Simulation summary

r2SCAN+rVV10 predicts that Ba3Pb6ThTl2 (P-3m1, #164) has a K0 of 39 GPa.
r2SCAN+U predicts that Fe2MnO6Ti (R3, #146) has a K0 of 194 GPa.
r²SCAN gives Co3Pt (I4/mmm) a K0 of 209 GPa.
r2SCAN+U predicts that NiO5V2 (Cmcm, #63) has a K0 of 120 GPa.
r2SCAN+U predicts that BaV2O6 (C2) has a K0 of 25 GPa. As measured, BaV2O6 (C222) has a bulk modulus of 50 GPa (powder X-ray diffraction in a diamond anvil cell below 4 GPa).
r2SCAN+rVV10 predicts that AgAsBa2 (Fm-3m, #225) has a K0 of 37 GPa.
r²SCAN gives BeSe3Si (Cc, #9) a K0 of 40 GPa.
r2SCAN+rVV10 gives ordered Hf0.5Zr0.5O2 (P-4m2, #115) a K0 of 203 GPa.
r²SCAN predicts that BeO5Si2 (P2/c, #13) has a K0 of 79 GPa.
r2SCAN+U predicts that Ag3BiNiO6 (C2, #5) has a K0 of 100 GPa.
r²SCAN gives Al2Ga3Mn2Ni8Si (R-3m, #166) a K0 of 179 GPa.
r²SCAN predicts that Ag2MgSiTe4 (Pc, #7) has a K0 of 42 GPa.
r2SCAN+D4 predicts that GeI2Y2 (R-3m, #166) has a K0 of 24 GPa.
r²SCAN predicts that ClS3Zr2 (R-3m, #166) has a K0 of 37 GPa.
r²SCAN predicts that Bi3O11Pt3 (Pn-3, #201) has a K0 of 161 GPa.
r²SCAN gives BaTb2PdO5 (Pnma) a K0 of 121 GPa.
r2SCAN+rVV10 gives CaCs2Te2 (Cmc21, #36) a K0 of 16 GPa.
r2SCAN+rVV10 predicts that Be2CoTe3 (Imm2, #44) has a K0 of 57 GPa.
r²SCAN gives GeMg4O12PbV2 (I-42d, #122) a K0 of 123 GPa.
r²SCAN predicts that Ge3MgPt3TaV (Cm, #8) has a K0 of 160 GPa.
r²SCAN gives Al3GeN5Zn (P21, #4) a K0 of 202 GPa.
GGA-PBEsol gives CMoN2Ta2 (P3m1, #156) a K0 of 361 GPa.
r2SCAN+rVV10 predicts that F3Nb2O3 (Cm, #8) has a K0 of 23 GPa.
r2SCAN+U predicts that CaCu2K4O4 (P41212, #92) has a K0 of 34 GPa.
r²SCAN predicts that BeLa2O4 (Pnma, #62) has a K0 of 113 GPa.
r2SCAN+rVV10 predicts that Ba3O5S2Sn2 (P4/mmm, #123) has a K0 of 91 GPa.
r²SCAN gives B2SiTi4W (I4/mcm, #140) a K0 of 183 GPa.
r²SCAN predicts that AlCu5Zn4 (R-3m, #166) has a K0 of 136 GPa.
r2SCAN+rVV10 gives Li2Se2SiSrTe2 (Fmm2, #42) a K0 of 31 GPa.
r²SCAN predicts that As4PbSn3 (Cmmm, #65) has a K0 of 69 GPa.
r²SCAN predicts that magnesium ditelluride (Pnnm, #58) has a K0 of 40 GPa.
r²SCAN predicts that CaO6SnTi2 (Pmc21, #26) has a K0 of 122 GPa.